DFT (PBEsol) gives FeNiB (space group Ima2, no. 46) a magnetic moment per atom of 0.73 Bohr magnetons per atom. DFT (PBEsol) predicts that the (11-20) surface of MnHgSSe (space group P3m1, no. 156) (d_slab = 4.1 Å) has a magnetic moment per atom of 1.25 Bohr magnetons per atom. DFT (PBEsol) predicts that the (110) surface of CoPd (space group Pmmm, no. 47) (d_slab = 6.4 Å) has a magnetic moment per atom of 1.10 Bohr magnetons per atom. r2SCAN meta-GGA predicts that full-Heusler Co2FeSi has a magnetic moment per atom of 1.49 Bohr magnetons per atom. When Co2FeSi (Fm-3m) is measured, the saturation moment per atom is 1.5 μB (L2_1, ordered bulk samples). DFT (PBEsol) predicts that MnP (space group Pnma, no. 62) has a magnetic moment per atom of 0.62 Bohr magnetons per atom. In experiments on it, the saturation moment per atom is 0.65 μB (saturation moment per Mn atom). HSE06 hybrid DFT predicts that CrOCl (space group Pmmn) has a magnetic moment per atom of 1.00 Bohr magnetons per atom. DFT (PBEsol) predicts that TiV2NbO8 (space group Pmmm, no. 47) has a magnetic moment per atom of 0.23 Bohr magnetons per atom. r2SCAN meta-GGA gives the (010) surface of Sr3Fe2O5 (space group Immm, no. 71) (d_slab = 3.8 Å) a magnetic moment per atom of 0.80 Bohr magnetons per atom. DFT (PBE) gives the (11-20) surface of NiAs2O6 (space group P-31m, no. 162) (d_slab = 7.3 Å) a magnetic moment per atom of 0.22 Bohr magnetons per atom. r²SCAN+rVV10 gives the (001) surface of NiNbO4 (space group P2/c) (5.0 Å film) a magnetic moment per atom of 0.17 Bohr magnetons per atom. DFT-LDA gives the (11-20) surface of CoAl (space group P-6m2, no. 187) (d_slab = 8.1 Å) a magnetic moment per atom of 0.27 Bohr magnetons per atom. DFT (PBE) gives Heusler Ni2MnSn (space group Fm-3m) a magnetic moment per atom of 1.02 Bohr magnetons per atom. When it is measured, the saturation moment per atom is 1.05 μB (L2_1 Heusler). DFT (PBEsol) gives the (001) surface of MnAu2 (space group I4/mmm) (17.2 Å film) a magnetic moment per atom of 1.38 Bohr magnetons per atom. r2SCAN meta-GGA gives C1b MnPtSb a magnetic moment per atom of 1.39 Bohr magnetons per atom. Experiment gives it a saturation moment per atom of 1.38 μB (C1b, 0 K, slowly cooled from 850 C, ordered). DFT (PBEsol) predicts that the (001) surface of NaCl-type GdN (d_slab = 4.9 Å) has a magnetic moment per atom of 3.50 Bohr magnetons per atom. LDA (VWN) gives a nanosheet of FeGa2S4 (space group P-3m1, no. 164) (1 monolayer) a magnetic moment per atom of 0.52 Bohr magnetons per atom. DFT (PBE) predicts that Fe2CoNiB2 (space group Fmm2, no. 42) has a magnetic moment per atom of 0.82 Bohr magnetons per atom. r2SCAN meta-GGA predicts that MgVF5 (space group C2/c, no. 15) has a magnetic moment per atom of 0.29 Bohr magnetons per atom. r2SCAN meta-GGA gives the (10-10) surface of CoAg (space group R-3m, no. 166) (d_slab = 5.5 Å) a magnetic moment per atom of 0.94 Bohr magnetons per atom. DFT (PBEsol) gives Heusler FeCo2Ge (space group Fm-3m) a magnetic moment per atom of 1.36 Bohr magnetons per atom. As measured, FeCo2Ge (Fm-3m) has a net moment of 1.44 μB/atom. r²SCAN+rVV10 predicts that a nanosheet of MoSn2S6 (space group C2/m, no. 12) (1 monolayer) has a magnetic moment per atom of 0.19 Bohr magnetons per atom. DFT (PBE) predicts that gupeiite (Fe3Si) has a magnetic moment per atom of 1.22 Bohr magnetons per atom. In experiments on it, the saturation moment per atom is 1.2 μB (saturation magnetization). DFT (PBE) gives a (100) film of CrO2 (about 9 Å thick) a magnetic moment per atom of 0.67 Bohr magnetons per atom. DFT (PBEsol) gives a (010) film of TiRuO4 (about 13 Å thick ({110} on the underlying tetragonal axes)) a magnetic moment per atom of 0.11 Bohr magnetons per atom. DFT (PBE) gives a (110) film of FeRh (about 10 Å thick, with Zr for the outermost Fe) a magnetic moment per atom of 1.15 Bohr magnetons per atom. r2SCAN meta-GGA predicts that a (110) film of HfVO4 (about 7 Å thick ({100} on the underlying tetragonal axes), with S for the outermost O) has a magnetic moment per atom of 0.17 Bohr magnetons per atom. PW91 gives the (110) surface of MnRh (space group Pm-3m, no. 221) (d_slab = 12.7 Å) a magnetic moment per atom of 2.08 Bohr magnetons per atom. DFT (PBEsol) gives a (001) surface slab of NiFe (~9 Å thick ({10-10} of the parent hexagonal lattice), outermost Fe replaced by Mn) a magnetic moment per atom of 1.80 Bohr magnetons per atom. r2SCAN meta-GGA gives GdSc2InO6 (space group P-3m1, no. 164) a magnetic moment per atom of 0.70 Bohr magnetons per atom. DFT (PBEsol) gives the (110) surface of NiAg (space group Pm-3m, no. 221) (d_slab = 12.7 Å) a magnetic moment per atom of 0.17 Bohr magnetons per atom. r2SCAN meta-GGA gives a sheet of Cr2ICl2Br3 a magnetic moment per atom of 0.75 Bohr magnetons per atom. DFT (PBE) gives the (101) surface of tetragonal Fe2B (d_slab = 4.8 Å) a magnetic moment per atom of 1.48 Bohr magnetons per atom.